DFT results

formula	symmetry	method	result	observed
CuAu-ordered CuAlSe₂	No. 115	HSE06+D3	calculated direct gap Eg^dir 2.09 eV; mass density 4.93 g cm⁻³; energy above the lowest-energy combination of other phases 14 meV per atom	CuAlSe2 (I-42d): band gap = 2.6 eV; CuAlSe2 (chalcopyrite, I-42d): density = 4.7 g/cm³
tetragonal KTl₂InCl₄	No. 139	HSE06	calculated direct gap Eg^dir 1.99 eV	-
cubic Li₂SrCaH₆	No. 225	HSE06	calculated direct gap Eg^dir 2.49 eV	-
tetragonal CsCeO₂F	No. 123	HSE06	calculated direct gap Eg^dir 3.59 eV	-
rhombohedral YOF	R-3m	HSE06	calculated direct gap Eg^dir 6.66 eV	band gap = 7.2 eV (powder)
tetragonal Cu₄HfS₄	No. 111	HSE06+D3	calculated direct gap Eg^dir 2.44 eV; mass density 5.62 g cm⁻³; energy above the lowest-energy combination of other phases 115 meV per atom	-
wurtzite ZnTe	P63mc	HSE06+D3	calculated direct gap Eg^dir 2.45 eV; mass density 5.81 g cm⁻³; energy above the lowest-energy combination of other phases 7 meV per atom	ZnTe (F-43m): density = 5.636 g/cm³ (300 K); ZnTe (P63mc): band gap = 2.3 eV (nanostructure, micro-photoluminescence of single nanowires at room temperature)
sellaite (MgF₂)	-	r2SCAN	calculated direct gap Eg^dir 8.07 eV	optical gap = 11.8 eV (single crystal)
BeNiF6	P1	HSE06	calculated direct gap Eg^dir 3.60 eV	-
2H-CuAlO2	P63/mmc	HSE06	calculated direct gap Eg^dir 3.94 eV	-
orthorhombic GaTi₂VO₈	No. 63	HSE06	calculated direct gap Eg^dir 3.08 eV	-
NaBH3	C2/m	r2SCAN	calculated direct gap Eg^dir 5.29 eV	-
LiAl3Ti2O9	P-3	HSE06	calculated direct gap Eg^dir 5.12 eV	-
InI	Fm-3m	HSE06	calculated direct gap Eg^dir 1.73 eV; calculated SOC-corrected band gap 1.66 eV	-
pyrite-type PtP2	Pa-3	r2SCAN	calculated direct gap Eg^dir 1.74 eV	-
monoclinic GdIBr₂	No. 12	r²SCAN+rVV10	calculated direct gap Eg^dir 2.99 eV	-
Lu2MgS4	Fd-3m	HSE06	calculated direct gap Eg^dir 2.88 eV	-
KHgSbS3	P21/c	HSE06	calculated direct gap Eg^dir 2.53 eV	-
rhombohedral La₂ZnPtO₆	No. 148	HSE06	calculated direct gap Eg^dir 3.45 eV	-
cubic Si₁₁N₁₂	No. 217	r2SCAN	calculated direct gap Eg^dir 4.46 eV	-
orthorhombic LaYTe₃	No. 62	r²SCAN+rVV10	calculated direct gap Eg^dir 0.39 eV	-
monoclinic TlSnF₇	No. 4	HSE06	calculated direct gap Eg^dir 4.24 eV	-
4H-ZnS	No. 186	HSE06	calculated direct gap Eg^dir 3.47 eV	band gap = 3.85 eV (4H)
CaLa3H11	Pm-3m	r2SCAN	calculated direct gap Eg^dir 2.18 eV	-
Ruddlesden-Popper Cs₂CdCl₄	-	HSE06	calculated direct gap Eg^dir 5.06 eV	-
rhombohedral Y₄Ge₃SiO₁₄	No. 166	HSE06	calculated direct gap Eg^dir 5.54 eV	-
orthorhombic Sr₂LaVO₆	No. 36	HSE06	calculated direct gap Eg^dir 4.18 eV	-
orthorhombic BiHgO₂Cl	No. 63	HSE06	calculated direct gap Eg^dir 1.74 eV	-
antiferrodistortive SrTiO₃	-	HSE06	calculated direct gap Eg^dir 3.39 eV	band gap = 3.26 eV (perovskite, single crystal, 3 K, optical absorption)
orthorhombic Ba₂O(CO₃)	No. 42	HSE06	calculated direct gap Eg^dir 4.05 eV	-
Ba2AlSbO6	Fm-3m	HSE06	calculated direct gap Eg^dir 3.27 eV	-
monoclinic Na₃AlS₃	No. 14	HSE06	calculated direct gap Eg^dir 4.27 eV	-